Simulation summary

compound  space group  theory  shear modulus [GPa]  Young's modulus [GPa]  lab value
manganese molybdenum fluoride Mn2MoF7  C2  DFT (r2SCAN)  20  54  -
Cu6B12O25  P1  r2SCAN+U  105  264  -
copper(II) titanate  Cc  r2SCAN+U  62  164  -
molybdenum beryllium carbide Mo2Be6C5  R-3m  DFT (r2SCAN)  248  565  -
intermetallic MoCo  P2_1/m  DFT (PBEsol)  106  281  -
magnesium molybdate  P-1  DFT (r2SCAN)  46  123  -
manganese dinitrate  Pa-3  r2SCAN+U  10  28  -
beta-lutetium disilicate  -  DFT (r2SCAN)  70  184  Young's modulus = 178 GPa
Cd8Te7Se  F-43m  r2SCAN+rVV10  14  37  -
intermetallic Zr4Ta17Mn16  I4/mmm  DFT (r2SCAN)  94  240  -
CrCuLiMgO4  P2/m  r2SCAN+U  105  262  -
strontium zinc oxide SrZn2O3  Immm  DFT (r2SCAN)  61  158  -
zinc gallium sulfide  R3m  DFT (r2SCAN)  23  59  -
strontium hafnium sulfide Sr2HfS4  Pbam  r2SCAN+rVV10  33  84  -
AsLaS  Pnma  r2SCAN+rVV10  46  115  -
Sr3CaMn2W2O12  P1  r2SCAN+U  64  167  -
BaAuP  P63/mmc  r2SCAN+rVV10  39  98  -
Cr6S7Se2  Pca2_1  r2SCAN+rVV10  62  156  -
AgCaFS  P4/nmm  DFT (r2SCAN)  33  86  -
intermetallic Fe3CoAl6  P4/mmm  DFT (r2SCAN)  106  249  -
famatinite-type Ga3InN4  -  DFT (r2SCAN)  93  239  -
Co2Ge3S8  P-4  DFT (r2SCAN)  23  58  -
Ga2TeSe  Cm  r2SCAN+rVV10  17  42  -
titanium cobalt nitride Ti3CoN  Pm-3m  DFT (r2SCAN)  116  288  -